Simulation summary

Formula	Symmetry	System	Functional	Remark	Result	experiment
Ag$_{2}$SeI$_{4}$	#87	-	GGA-PBEsol	without LO-TO splitting	highest Γ-point phonon frequency 148 1/cm	-
MgScGa	#194	-	HSE06 hybrid DFT	-	V/N 19 A^3/atom	-
CsLaSSe	R3m	-	EV93	-	electron effective mass m* 0.72 m_0	-
CuHgTlTe3	Cm	-	r2SCAN meta-GGA	-	calculated density 7.197 g/cm³; mean NN distance 2.669 angstrom; cell parameter a 15.03 angstrom; lattice parameter b 4.521 angstrom; unit-cell parameter c 6.386 angstrom; β (conventional cell) 115.1 deg	-
SiSe$_{2}$	#72	P = 2 GPa	HSE06+D3	-	V/N 26 A^3/atom	SiSe2 (Ibam) at ambient pressure: volume 28.28 Å³/atom (diffraction)
La$_{4}$AsPI$_{4}$	#12	-	HSE06+D3(BJ)	-	enthalpy of formation -2.0 eV atom⁻¹	-
YLiSe$_{2}$	#164	-	GGA-PBEsol	-	total (electronic + ionic) dielectric constant 19	-
VCo3Se4	P-43m	-	HSE06 hybrid DFT	-	enthalpy of formation -0.1 eV atom⁻¹	-
AlB$_{2}$N$_{3}$	#115	-	GGA-PBEsol	without LO-TO splitting	highest Γ-point phonon frequency 1151 1/cm	-
RaHfO$_{3}$	#221	-	PET-MAD-S 1.6 (machine-learned potential)	-	V/N 15 A^3/atom	-
TaNb3Mo4	Pmm2	-	r2SCAN meta-GGA	-	electron-phonon coupling parameter 0.940; electronic mean free path at T = 300 K 1.978 nm	-
Ca$_{2}$Cu$_{2}$AsSb	#187	+2.4% (10$\bar{1}$0) biaxial strain	optB86b-vdW	-	DOS near E$_{F}$ (about ±0.2 eV) 0.192 states/eV per atom	-
Ru$_{5}$Ge	#10	+2% uniaxial deformation along [010], cell otherwise fixed	GGA-PBEsol	doubtful: it relaxed to a cell whose proportions differ from the given one's by over 8%	theoretical E$_{gap}$ 0.0 eV	-
Pb$_{3}$Sn$_{2}$CdTe$_{6}$	#12	-	MACE-MPA-0 (machine-learned potential)	-	bulk modulus K 38 GPa	-
MnHfBr6	R-3	-	r2SCAN meta-GGA	doubtful: two programs disagree under PBEsol	highest spin moment of any atom 4.605 Bohr magnetons	-
SrCdF4	I41/a	-	GGA-PBEsol	without LO-TO splitting	highest Γ-point phonon frequency 371 1/cm	-
CuInSSe	#9	-	LAK	-	theoretical E$_{gap}$ 0.6 eV	CuInSSe (alloy, I-42d): band gap 1.2 eV
SrZn$_{2}$Ga$_{3}$	#191	-	GGA-PBEsol	-	bulk resistivity at room temperature 13 uOhm cm	-
Zn2SnSiP4	I-4	-	GGA-PBEsol	-	V/N 20 A^3/atom	-
Mg2SiO4	P-3m1	+2.4% uniaxial strain along [11-20]	HSE06 hybrid DFT	-	theoretical smallest direct gap 6.593 eV	unstrained Mg2SiO4 (forsterite, Pnma): band gap 8.7 eV (300 K, normal-incidence specular reflectance)
RhNiCu	#99	-	GGA-PBEsol	-	net spin moment 0.4 μB per atom	-
zinc-blende MgSe	F-43m	+2.4% biaxial strain in the (111) plane	PET-OMAD-S (machine-learned potential)	-	V/N 27 A^3/atom	-
MgCdHg$_{2}$Se$_{4}$	#121	-	SOGGA11	-	lowest q = 0 optical phonon frequency ν$_{opt}$ (minus sign if imaginary) 28.09 1/cm	-
BaRuSb	P4/nmm	-	AM05	-	enthalpy of formation -0.5 eV atom⁻¹	-
TiAs2O6H2	P-3	on the lattice of TiAs2O6F2	G0W0+BSE	-	lowest direct exciton binding energy 1.465 eV; lowest dipole-allowed exciton energy 4.188 eV; refractive index at 589 nm including excitonic effects 1.977	-
CaCd$_{4}$Se$_{4}$Te	#8	-	GGA-PBEsol	doubtful: the cell and its end members may not have kept one structure	mixing energy relative to Ca$_{5}$Se$_{4}$Te and Cd$_{5}$Se$_{4}$Te in the I4/m structure 7.446 meV atom⁻¹	-
GaAl4NAs4	Imm2	at 6 GPa	HSE06 hybrid DFT	-	theoretical smallest direct gap 0.684 eV	-
IrNiSi2	Pmn21	-	optB88-vdW	-	V/N 14 A^3/atom	-
Zr2Ti2AsSb	I4mm	-	r2SCAN+SOC	-	enthalpy of formation -0.9 eV atom⁻¹	-
Ta3In	P4/mmm	-	DFT-LDA	-	V/N 18 A^3/atom	-
TiAgAl$_{2}$	#225	-	EAM (force field)	-	V/N 18 A^3/atom	-
Pb$_{4}$Zr$_{3}$O$_{10}$	#139	-	GGA-PBEsol	-	enthalpy of formation -2.3 eV atom⁻¹	-